Simulation summary

compound  symmetry  case  functional  remark  result  experiment
tetragonal Mn3Co2Ni  P4/mmm  -  PBE  -  atomic volume 11.9 A^3/atom  -
silver  -  -  PBEsol  -  density of electronic states g(E) within roughly 0.2 eV on either side of the Fermi level 0.265 states/eV per atom; Voigt–Reuss–Hill shear modulus 33.87 GPa; E_VRH 92.87 GPa; c11 143.7 GPa; c12 108.0 GPa; c44 51.91 GPa  shear modulus 28 GPa (fcc), Young's modulus 76 GPa (fcc), C11 124 GPa (single crystal, 300 K), C12 91.5 GPa (single crystal, 293 K, ultrasonic), C44 45.5 GPa (fcc, single crystal)
tetragonal InBPAs  P-4m2  -  WC  doubtful  density of electronic states g(E) within roughly 0.2 eV on either side of the Fermi level 0.080 states/eV per atom  -
Ga4P3As  Cm  -  PBE  -  calculated energy band gap 1.13 eV  GaP0.75As0.25 (alloy, F-43m): band gap 2.12 eV (300 K, indirect, single-crystal epitaxial film, optical measurement)
CaHfO2S  P4/mmm  -  PBE  -  atomic volume 17.1 A^3/atom  -
orthorhombic Sn2SbTaO6  Amm2  -  LDA+U  -  orientationally averaged effective hole mass (harmonic average) 0.650 m0  -
C  Fd-3m  +3.6% biaxial strain in the (001) plane  PBEsol  -  atomic volume 6.0 A^3/atom  unstrained C (Fd-3m): volume 5.67 Å³/atom (303 K, diffraction)
monoclinic HfSSe  C2/m  sheared by +3.6% between the [010] and [100] axes  LDA (VWN)  -  calculated energy band gap 0.16 eV  -
In5GaPAs5  P3m1  -  r2SCAN  -  heat of formation -0.37 eV/atom  -
orthorhombic scandium niobate  Cmmm  -  PBE  -  atomic volume 12.1 A^3/atom  -
spinel MgGa2O4  Fd-3m  +1% biaxial strain in the (001) plane  PET-OMAD-S (machine-learned potential)  -  strain energy E_s 1.248 meV per atom; average in-plane stress (σ_xx + σ_yy)/2 (tensile > 0) 1.895 GPa  -
Nb4AsP3  C2  +1.2% uniaxial strain along [010]  PBE  -  strain energy E_s 1.339 meV per atom; σ (uniaxial, tension positive) 2.191 GPa  -
orthorhombic lead indium niobate  Amm2  -  PBE  without LO-TO splitting  top zone-centre optical mode 724 cm⁻¹  -
nickel oxide  -  2D form  PW91  -  electron work function 5.00 eV  -
Fe3Co2Pd2  R3m  -2.4% uniaxial strain along [0001]  LDA  -  average lateral strain 0.890 %  -
hexagonal ZrTi2  P6/mmm  +1% isotropic strain within the (0001) plane  PBEsol  without LO-TO splitting  top zone-centre optical mode 189 cm⁻¹  -
Y2Sc2Al3N7  R-3m  +1.2% biaxial strain in the (0001) plane  PBE  -  cell parameter a 3.201 Å; cell length c 53.63 Å; mass density 4.676 g/cm3; average nearest-neighbor distance 2.219 Å; shortest Sc nearest-neighbour distance 2.257 Å; distance from scandium to the furthest atom in its first coordination sphere 2.265 Å  -
Y2Te2S  R-3m  -  MACE-MPA-0+D3(BJ) (machine-learned potential)  without LO-TO splitting  top zone-centre optical mode 233 cm⁻¹  -
MnBi2Te4  R-3m  +4.5% uniaxial strain along [11-20]  PBE+D3(BJ)  not the ground state  maximum local spin moment 4.255 Bohr magnetons; strain energy E_s 8.856 meV per atom; σ (uniaxial, tension positive) 2.036 GPa  unstrained MnBi2Te4 (R-3m): ordered moment 4.04 μB (for Mn, 10 K, neutron powder diffraction)
4H-SiC  P63mc  +1.2% biaxial strain in the (0001) plane  PBE  -  calculated minimum direct band gap 3.365 eV  unstrained SiC (3C, F-43m): smallest direct gap 5.8 eV (X5v-X1c critical point transition, assigned with band calculation, reflectivity)
FeCoB  Cm  +1.6% uniaxial strain along [010]  PET-OMat-S (machine-learned potential)  -  strain energy E_s 1.712 meV per atom; σ (uniaxial, tension positive) 3.867 GPa  -
rhombohedral bismuth cobaltite  R3c  -1% isotropic strain within the (0001) plane  LDA  -  strain energy E_s 2.434 meV per atom; average in-plane stress (σ_xx + σ_yy)/2 (tensile > 0) -3.573 GPa  -
rhombohedral Zr3O  R-3c  -  PBE  -  atomic volume 18.1 A^3/atom  volume 17.83 Å³/atom (diffraction)
monoclinic Ta2Nb5C7  C2/m  -  MACE-MPA-0 (machine-learned potential)  without LO-TO splitting  top zone-centre optical mode 660 cm⁻¹  -
tetragonal BaAl2HfO6  P4/mmm  -  WC  -  CBM effective mass 0.54 m0  -
hexagonal MoSSe  P63mc  -  LDA  -  heat of formation -0.92 eV/atom  -
MnFe2Ir4Ni5  Pmmm  -  PBEsol  -  magnetization M 0.94 μB per atom  -
monoclinic Na2ZnO2  P21/c  -  PW91  -  calculated minimum direct band gap 1.487 eV  -
ilmenite-type LiTaO3  R-3  +5.4% shear strain between [11-20] and [0001]  PBEsol  -  calculated energy band gap 4.36 eV  unstrained LiTaO3 (R3c): band gap 4.7 eV
hexagonal CoPtAl6  P-6m2  -  PBEsol  -  density of electronic states g(E) within roughly 0.2 eV on either side of the Fermi level 0.363 states/eV per atom  -
alpha-cristobalite SiO2  P41212  +1% uniaxial strain along [001]  PBEsol  -  atomic volume 15.1 A^3/atom  unstrained SiO2 (P41212): volume 14.40 Å³/atom (338 K, diffraction)
cubic Mn3Ge  Pm-3n  ε_[001] = +2%, uniaxial  PBEsol  -  atomic volume 11.3 A^3/atom  -